| Formula | Space group | Functional | Result | observed |
|---|---|---|---|---|
| rock-salt NaCl | Fm-3m | DFT (PBEsol) | Hill-averaged Poisson ratio 0.254; polycrystalline longitudinal sound velocity 4.588 km/s; speed of sound (shear waves, polycrystal) 2.634 km/s; Debye temperature from elastic constants 310.6 K | Poisson's ratio = 0.255 (isotropic average of measured elastic constants), longitudinal speed of sound = 4780 m/s, transverse speed of sound = 2.628 km/s (halite), Debye temperature = 320 K (near absolute zero) |
| AsBaBiMg₂ | C2/m, No. 12 | DFT (PBEsol) | mean atomic volume 29.7 A^3/atom | - |